Computed values

crystal; space group; case; lab value; theory; remark; result
rhombohedral Rh3Si2Se2; R-3m; -; -; SevenNet-l3i5 (machine-learned potential); -; mean atomic volume 15.5 Å3/atom
tetragonal BaSrF4; P4/nmm; -; -; vdW-DF-cx; doubtful; reciprocal of the direction-averaged inverse hole effective mass 3.572 m₀
orthorhombic HfTiGe2; Pmma; -; -; PBEsol; -; calculated band gap E_g 0.00 eV
tetragonal CoAg2NiAl4; I4mm; -; -; PBEsol; -; DOS near E_F (about ±0.2 eV) 0.327 states/eV per atom
NaFeN; P63mc; +0.5% biaxial strain in the (10-10) plane; -; PBE; -; "strain energy per atom 0.302 meV atom⁻¹; mean in-plane normal stress in the tension-positive convention 0.792 GPa"
NiPtF6; R-3; -1.5% biaxial strain in the (0001) plane; unstrained NiPtF6 (R-3): volume = 12.00 Å³/atom (diffraction); PET-OMat-S (machine-learned potential); -; mean atomic volume 12.5 Å3/atom
rhombohedral Au4InAg; R3; biaxial ε_∥ = +2%, (0001) plane; -; PBEsol; doubtful; strain energy per atom 7.525 meV atom⁻¹
tetragonal CdSn2CuO4; P4mm; -; -; optB88-vdW; doubtful; DOS near E_F (about ±0.2 eV) 0.124 states/eV per atom
In2PSb; R3m; -; -; rSCAN; -; DOS near E_F (about ±0.2 eV) 0.025 states/eV per atom
PbSrHf2O6; Pmm2; -; -; PBEsol; doubtful; reciprocal of the direction-averaged inverse hole effective mass 1.727 m₀
B1 LaS; -; -; -; PBEsol; -; "DOS near E_F (about ±0.2 eV) 0.550 states/eV per atom; mean Fermi velocity ⟨v_F⟩ 7.186 10⁵ m/s"
hexagonal TaCrMo2N4; P-6m2; uniaxial strain ∥ [11-20]: -0.75%; -; PET-OMat-S (machine-learned potential); -; mean atomic volume 9.8 Å3/atom
W2S3Se; -; free-standing 2D crystal; -; AM05; -; electron effective mass 0.37 m₀
rhombohedral Na2TaNbO6; R3; -; -; MACE-MPA-0 (machine-learned potential); -; mean atomic volume 12.4 Å3/atom
tetragonal TaNbO5; I4mm; -; -; PBE; -; mean atomic volume 19.1 Å3/atom
zinc-blende GaAs; F-43m; -3% biaxial strain in the (001) plane, other dimensions held; -; MACE-MPA-0 (machine-learned potential); -; "strain energy per atom 21.27 meV atom⁻¹; mean in-plane normal stress in the tension-positive convention -5.156 GPa"
trigonal CaGa2Si2O8; P-3c1; -; -; PBE; -; E_form -2.53 eV atom⁻¹
cubic Sr2NiWO6; Fm-3m; -; Sr2NiWO6 (I4/m): volume = 12.22 Å³/atom (diffraction); PET-OMat-S (machine-learned potential); -; mean atomic volume 12.8 Å3/atom
zincblende GaN; F-43m; -; band gap = 3.3 eV (cubic); HSEsol; -; calculated smallest direct gap 2.753 eV
trigonal CuGaSSe; P3m1; biaxial ε_∥ = -0.5%, (11-20) plane; -; PET-OMat-S (machine-learned potential); -; "strain energy per atom 0.302 meV atom⁻¹; mean in-plane normal stress in the tension-positive convention -0.440 GPa"
hcp La; P63/mmc; +2% biaxial strain in the (0001) plane; -; PBE; doubtful; "DOS near E_F (about ±0.2 eV) 2.077 states/eV per atom; strain energy per atom 4.317 meV atom⁻¹"
cubic Sr2RuFeO6; Fm-3m; -; -; r2SCAN; -; "Poisson's ratio (Voigt–Reuss–Hill average) 0.268; longitudinal wave velocity of the polycrystalline aggregate 7.095 km/s; isotropic aggregate V_S 3.993 km/s; Debye temperature from elastic wave velocities 575.6 K"
trigonal Sn2S3Se; P3m1; -; -; MACE-MPA-0+D3(BJ) (machine-learned potential); -; "Hill shear modulus 22.16 GPa; E_VRH 55.61 GPa; c11 122.0 GPa; c12 41.28 GPa; c13 8.94 GPa; c33 40.41 GPa"
triclinic Ba5Co2Cr3O14; P1; -; -; PBE+U; -; total magnetic moment per atom 0.08 Bohr magnetons per atom